DFT results

| compound | symmetry | system | measured | theory | volume [Å³ per atom] |
|---|---|---|---|---|---|
| PbScY | I4/mmm, #139 | - | - | DFT-PBE | 27.5 |
| pre-perovskite PbTiO3 | I4/m | -1.5% biaxial strain in the (001) plane | unstrained PbTiO3 (I4/m): volume = 14.65 Å³/atom (293 K, diffraction) | DFT-PBE | 14.9 |
| SnAgAl₃ | Cm, #8 | - | - | SevenNet-l3i5 (machine-learned potential) | 19.2 |
| V2GeO4F2 | Pnma | -1% biaxial strain in the (100) plane | unstrained V2GeO4F2 (Pnma): volume = 11.33 Å³/atom (diffraction) | DFT-PBEsol | 11.1 |
| HgCd₇Se₆Te₂ | Amm2, #38 | - | - | PET-OMAD-S (machine-learned potential) | 29.7 |
| zinc blende SnC | F-43m, #216 | - | - | DFT-PBEsol | 15.9 |
| SnHfS₄ | Pmmn, #59 | - | - | DFT-PBE | 25.6 |
| calcite-type ZnCO₃ | - | - | volume = 9.39 Å³/atom (diffraction) | vdW-DF-cx+U | 8.8 |
| AlIn₂As₃ | I-4m2, #119 | - | - | DFT-PBE | 27.8 |
| hcp Al | - | - | Al (Fm-3m): volume = 16.41 Å³/atom (diffraction) | r2SCAN+rVV10 | 15.9 |
| Ni₃Pt₅Ge₂Si₆ | Pm, #6 | - | - | PET-OMat-S (machine-learned potential) | 14.6 |
| Pd₂EuGe₂ | P4/nmm, #129 | at 12 GPa | - | CHGNet 0.3.0 (machine-learned potential) | 17.7 |
| Ni7Si4 | P-6m2 | +1.5% biaxial strain in the (0001) plane | - | DFT-PBEsol | 11.4 |
| Ga₂TeSe | P6₃mc, #186 | +3% biaxial strain parallel to (0001) | - | PBE+D3(BJ) | 28.4 |
| Al₆CoIr₅ | Cmmm, #65 | - | - | DFT-r2SCAN | 13.2 |
| AlMo | Cmmm, #65 | - | - | DFT-PBEsol | 15.0 |